{"compound": "CuTlAs", "space_group": "P4/nmm", "method": "r²SCAN+rVV10", "volume [A^3/atom]": 21.3}
{"compound": "Ti3Ni7", "space_group": "C2/m", "method": "OFR2", "volume [A^3/atom]": 11.7}
{"compound": "GaO", "space_group": "P63/mmc", "system": "no spin", "method": "hybrid DFT (HSE06)", "volume [A^3/atom]": 13.8}
{"compound": "Ba3Pd6In5", "space_group": "Immm", "method": "DFT (r2SCAN)", "volume [A^3/atom]": 24.0}
{"compound": "CaTi4N6", "space_group": "Cmcm", "method": "DFT (r2SCAN)", "volume [A^3/atom]": 10.6}
{"compound": "orthorhombic SrSnO3", "space_group": "Pnma", "method": "DFT (r2SCAN)", "volume [A^3/atom]": 13.2, "experiment": "volume 13.07 Å³/atom (diffraction)"}
{"compound": "BaYCuTe3", "space_group": "Cmcm", "method": "r²SCAN+rVV10", "volume [A^3/atom]": 31.0, "experiment": "volume 30.44 Å³/atom (diffraction)"}
{"compound": "NaLiTe", "space_group": "Pnma", "method": "HSE06+D3", "volume [A^3/atom]": 22.0, "experiment": "volume 25.07 Å³/atom (diffraction)"}
{"compound": "Y4SnS2", "space_group": "Cmcm", "method": "DFT (r2SCAN)", "volume [A^3/atom]": 25.1}
{"compound": "Cu2Al2Te3Se", "space_group": "C2", "method": "r²SCAN+rVV10", "volume [A^3/atom]": 25.5}
{"compound": "Sc3Si5", "space_group": "P-62m", "method": "DFT (r2SCAN)", "volume [A^3/atom]": 16.7}
{"compound": "Dy3HfN4", "space_group": "Cmmm", "method": "DFT (r2SCAN)", "volume [A^3/atom]": 13.6}
{"compound": "Sc3Ge4", "space_group": "Cmcm", "method": "revTPSS", "volume [A^3/atom]": 18.6}
{"compound": "Mn2AgZn9", "space_group": "P4/mmm", "method": "DFT (r2SCAN)", "volume [A^3/atom]": 14.2}
{"compound": "AgCuAl2Te4", "space_group": "I-4", "method": "r²SCANh", "volume [A^3/atom]": 28.9}
{"compound": "Rh3AuZn4", "space_group": "Pmmm", "method": "DFT (r2SCAN)", "volume [A^3/atom]": 13.8}
{"compound": "Eu2CdZn", "space_group": "P4/mmm", "method": "r²SCAN+rVV10", "volume [A^3/atom]": 27.0}
{"compound": "Y7Zr8VN16", "space_group": "P-1", "method": "DFT (r2SCAN)", "volume [A^3/atom]": 12.9}
{"compound": "Ga4SnSb2Se", "space_group": "I-4", "method": "r²SCAN+rVV10", "volume [A^3/atom]": 27.5}
{"compound": "Zr2TiN", "space_group": "C222_1", "method": "DFT (r2SCAN)", "volume [A^3/atom]": 16.8}
{"compound": "Tb2Co2Al", "space_group": "Immm", "method": "DFT (r2SCAN)", "volume [A^3/atom]": 18.8}
{"compound": "Bi4RhGe5O18", "space_group": "P1", "method": "DFT (r2SCAN)", "volume [A^3/atom]": 14.7}
{"compound": "Ba6IrAu", "space_group": "C2/m", "method": "DFT (r2SCAN)", "volume [A^3/atom]": 51.7}
{"compound": "CuGaTeS", "space_group": "Cc", "method": "hybrid DFT (HSE06)", "volume [A^3/atom]": 22.9}